DFT results

Compound; Space group; Case; Theory; Remark; Calculated band gap [eV]; experimental value
Zn₂HfSnO₆; No. 14; +3% biaxial strain in the (010) plane; r2SCAN; -; 2.70; -
NiCl₂; No. 225; -; r2SCAN; -; 0.00; NiCl2 (phase not stated): band gap 4.7 eV (charge-transfer gap)
WSeS; No. 8; +2% biaxial strain in the (001) plane; HSE06@PBE; -; 1.28; WSeS (P3m1): optical gap 1.89 eV (film, 1 layer, 4 K, reflectance contrast and photoluminescence)
Bi5SbSe3Te3; P3m1; -; HSE06; -; 0.00; -
B2NP; P-6m2; at 4 GPa; PBE+D3(BJ); -; 0.38; -
Y₂CaSe₄; No. 227; -; HSE06; -; 3.11; -
Ba₂ScNbO₆; No. 123; at 7.5 GPa; HSEsol; -; 1.72; -
BaPS3; P21/c; -; PBEsol; -; 3.06; band gap 4.3 eV (powder, 295 K, UV-vis diffuse reflectance)
InGaS₂; No. 160; -; HSE06@PBE; -; 1.64; -
CoNi₂Ge₆; No. 139; on the lattice of CoNi2Si6; r2SCAN+rVV10; -; 0.00; -
CrZrCN; No. 160; -1% biaxial strain in the (0001) plane; r2SCAN+rVV10; not the ground state; 0.00; -
SnSi5C6; R3; -0.8% biaxial strain in the (0001) plane; HSE06@PBE; -; 3.17; -